formula & symmetry & system & functional & remark & result & experimental value \\
\hline
rhombohedral In6GaSb7 & R3m & - & PET-MAD-S 1.6 (machine-learned potential) & - & volume per atom 34.1 Å3/atom & - \\
tetragonal Sr4Sb2O & I4mm & -2% [001] uniaxial strain & PBEsol & without LO-TO splitting & maximum zone-center phonon frequency (no LO-TO splitting) 293 cm-1 & - \\
orthorhombic Al5PN2Sb2 & Imm2 & - & PBEsol & - & density of electronic states g(E) within roughly 0.2 eV on either side of the Fermi level 0.310 states/eV per atom & - \\
tetragonal MgIn2SnAs4 & I-42m & P = 2 GPa & HSE06 & - & lowest zone-center optical phonon frequency (negative if imaginary) 57.78 cm-1 & - \\
rhombohedral nickel cyanamide (NiCN2) & R-3m & (0001) biaxial strain, ε = -4.5% & r²SCAN & - & volume per atom 9.1 Å3/atom & unstrained NiCN2 (P63/mmc): volume 9.98 Å³/atom (293 K, diffraction) \\
ScWO4 & Cmmm & - & MACE-MPA-0 (machine-learned potential) & doubtful: it relaxed to a cell whose proportions differ from the given one's by over 8% & incompressibility 185 GPa & - \\
RuAl3 & C2/c & - & r²SCAN & - & calculated band gap Eg 0.00 eV & - \\
orthorhombic Al2STe2 & Imm2 & - & r²SCAN & without LO-TO splitting & maximum zone-center phonon frequency (no LO-TO splitting) 475 cm-1 & - \\
cubic CuGaC4N4 & P-43m & - & PBEsol & - & formation energy per atom 0.37 eV/atom & - \\
tetragonal FeCoSi2 & P4/mmm & - & PBEsol & - & density of electronic states g(E) within roughly 0.2 eV on either side of the Fermi level 0.549 states/eV per atom; mean carrier speed at the Fermi energy 2.724 10⁵ m/s; spin polarisation near the Fermi level 53.56 %; VRH shear modulus G 69.65 GPa; modulus of elasticity (Hill average) 190.7 GPa; elastic stiffness c11 329.6 GPa & - \\
α-elemental tin & - & +1.6% [001] uniaxial strain & rSCAN & - & density of electronic states g(E) within roughly 0.2 eV on either side of the Fermi level 0.033 states/eV per atom & - \\
SnGeSeTe & R3m & at 1.5 GPa & PBEsol & without LO-TO splitting & maximum zone-center phonon frequency (no LO-TO splitting) 166 cm-1 & - \\
orthorhombic In4AlP4As & Imm2 & - & r2SCAN+D3(BJ) & - & electron effective mass 0.10 m₀ & - \\
orthorhombic Sr4N2Se & Cmcm & - & HSE06 & - & calculated lowest direct bandgap 1.468 eV & - \\
tetragonal BaTiN2 & P4/nmm & - & mTASK & - & electron effective mass 0.32 m₀ & - \\
KRbH2F4 & I422 & - & PET-MAD-S 1.6 (machine-learned potential) & - & volume per atom 14.4 Å3/atom & - \\
TaCo3 & Pmmn & - & EAM (force field) & - & volume per atom 12.3 Å3/atom & TaCo3 (Pm-3m): volume 12.36 Å³/atom (diffraction) \\
monoclinic Ba2LaTaO6 & C2/m & -3% (001) biaxial strain, out-of-plane dimension fixed & vdW-DF2 & - & strain energy 26.56 meV/atom; mean biaxial stress (tension positive) -8.702 GPa & - \\
B4P2AsSb & P-4m2 & -4.5% uniaxial strain along [001] & PBE0 & - & calculated lowest direct bandgap 1.971 eV & - \\
delafossite LaCuO2 & R-3m & +3% [11-20] uniaxial strain & HSE06 & - & calculated band gap Eg 3.75 eV & - \\
cubic Sr2LaFeO6 & Fm-3m & - & vdW-DF2 & not the ground state & formation energy per atom -2.72 eV/atom & - \\
rhombohedral KAlSbH & R3m & - & B1WC & - & calculated band gap Eg 2.56 eV & - \\
rhombohedral LaScSe2 & R3m & - & HSE06 & - & density of electronic states g(E) within roughly 0.2 eV on either side of the Fermi level 0.246 states/eV per atom; mean carrier speed at the Fermi energy 3.386 10⁵ m/s & - \\
TiRhPtIn & I-4m2 & - & PET-OMat-S (machine-learned potential) & - & formation energy per atom -0.69 eV/atom & - \\